First-principles data

| Crystal | Symmetry | Functional | Remark | Mean atomic volume [Å³ per atom] | experimental value |
|---|---|---|---|---|---|
| Cd2OS | Cm | DFT-PBEsol | - | 19.8 | - |
| Sc2Cr2CSi2 | C2/m | DFT-PBEsol | - | 13.9 | - |
| NiAs-type TiSe | P63/mmc | SevenNet-0 (machine-learned potential) | - | 17.3 | volume 17.06 Å³/atom (diffraction) |
| ordered Ge1.5Si1.5N4 | Cc | hybrid DFT (HSE06) | - | 11.4 | - |
| Na2NiO3 | C2/m | DFT-PBEsol | - | 10.1 | - |
| MgI2 | R-3m | DFT (LDA) | - | 32.7 | MgI2 (P-3m1): volume 34.18 Å³/atom (150 K, diffraction) |
| LuScCu2O2S2 | P4mm | DFT (r2SCAN) | - | 14.1 | - |
| Be4Si3CN8 | C2 | SG4 | - | 7.7 | - |
| MgYPd | Pnma | PET-MAD-S 1.6 (machine-learned potential) | - | 21.8 | - |
| ordered CsK0.75Rb0.25HgTe | P222 | hybrid DFT (HSE06) | - | 42.5 | - |
| NiCo2Pd | P3m1 | DFT-PBEsol | - | 11.6 | - |
| Nb3CrAl2C2 | P3m1 | DFT (r2SCAN) | - | 13.7 | - |
| MgY8S4 | I4/m | DFT-PBEsol | - | 24.9 | - |
| Pd2Au8InSn | P-1 | DFT-PBEsol | - | 17.2 | - |
| Zr2Sn | P4/nmm | DFT-PBEsol | - | 22.2 | - |
| Li5AgV2S6Se2 | Cm | DFT (r2SCAN) | - | 26.6 | - |
| TiCu2Ag6 | Immm | DFT (r2SCAN) | - | 16.1 | - |
| W2Ru2Cu3Ni | Fmmm | PET-OMat-S (machine-learned potential) | - | 13.3 | - |
| UMoB4 | Cmmm | DFT (LDA) | doubtful | 10.0 | - |
| Zr3MoAl2N2 | P3m1 | DFT-PBEsol | - | 15.2 | - |
| MgAu2AgAl2 | P-3m1 | N12 | - | 16.7 | - |
| TaTi2O6 | P-31m | DFT-PBEsol | - | 10.5 | - |
| Ni2InSn2 | Pmmn | r²SCAN+rVV10 | - | 17.8 | - |
| Sr3Cu2Ga7 | C2/m | PET-OMAD-S (machine-learned potential) | - | 19.6 | - |
| YIn5O9 | Cm | DFT-PBEsol | - | 12.5 | - |
| ordered SbSe0.5S1.5 | Cm | r²SCAN+D3(BJ) | - | 24.7 | - |
| La8Bi2AsP3Te2 | C2/m | DFT-PBEsol | - | 30.3 | - |
| UB2O6 | C2 | r²SCAN+D3(BJ) | - | 12.7 | volume 12.88 Å³/atom (296 K, diffraction) |
| Ca4S3 | R-3m | DFT-PBEsol | - | 25.1 | - |
| LaPdGeP | P4/nmm | DFT (r2SCAN) | - | 21.5 | - |
| Sb2STe2 | P2/m | PET-OMat-S+D3(BJ) (machine-learned potential) | - | 29.0 | - |
| CsRbLiCdF6 | F-43m | DFT (r2SCAN) | - | 15.6 | - |